{"formula": "FePtNi2Si5", "sg": "Imm2", "xc": "r2SCAN", "net magnetization [μB/atom]": 0.19}
{"formula": "Fe5CoNi", "sg": "Cm", "case": "biaxially strained by -1.5% in the (100) plane", "xc": "optB88-vdW", "net magnetization [μB/atom]": 2.20}
{"formula": "MnCo4In5", "sg": "P4/mmm", "xc": "optPBE-vdW", "net magnetization [μB/atom]": 0.25}
{"formula": "MgRhCo2C", "sg": "P4/mmm", "case": "biaxially strained by +2.25% in the (001) plane", "xc": "LDA", "remark": "doubtful: the smearing may have much effect on the result", "net magnetization [μB/atom]": 0.14}
{"formula": "FeRh4AuGa2", "sg": "P4/mmm", "case": "biaxially strained by +1.5% in the (001) plane", "xc": "PBEsol", "net magnetization [μB/atom]": 0.56}
{"formula": "Co5Ag3", "sg": "Pmm2", "xc": "TASK", "net magnetization [μB/atom]": 1.20}
{"formula": "Mn2Pd5Cu", "sg": "I4/mmm", "xc": "r2SCAN", "net magnetization [μB/atom]": 1.18}
{"formula": "HCoOCl", "sg": "P63mc", "case": "udud magnetic order", "xc": "B3LYP", "net magnetization [μB/atom]": 0.00}
{"formula": "Ag3Mn3VTe8", "sg": "R-3m", "xc": "HLE17", "net magnetization [μB/atom]": 0.90}
{"formula": "C4H12Br4FeAs", "sg": "F-43m", "xc": "revPBE0", "net magnetization [μB/atom]": 0.23}
{"formula": "Mg3HfTi2Pt6", "sg": "Cmmm", "xc": "AM05", "net magnetization [μB/atom]": 0.08}
{"formula": "CrFePt6", "sg": "P4/mmm", "xc": "PBEsol", "net magnetization [μB/atom]": 0.88}
{"formula": "Fe2Ru9Cu", "sg": "P4/mmm", "case": "biaxially strained by -0.75% in the (001) plane", "xc": "r2SCAN", "remark": "doubtful", "net magnetization [μB/atom]": 0.05}
{"formula": "Fe5Co2", "sg": "C2/m", "case": "-1.5% uniaxial strain along [010]", "xc": "PBEsol", "net magnetization [μB/atom]": 2.26}
{"formula": "USbBi", "sg": "P4/nmm", "case": "biaxially strained by +3.6% in the (100) plane", "xc": "r2SCAN", "remark": "doubtful: the cells may be in different spin or electronic states, so their differences needn't come from the stated change", "net magnetization [μB/atom]": 0.73}
{"formula": "TiFeCoSi", "sg": "P4222", "experiment": "TiFeCoSi (F-43m): saturation moment per atom 0.3108 μB (magnetometry)", "xc": "optB86b-vdW", "net magnetization [μB/atom]": 0.21}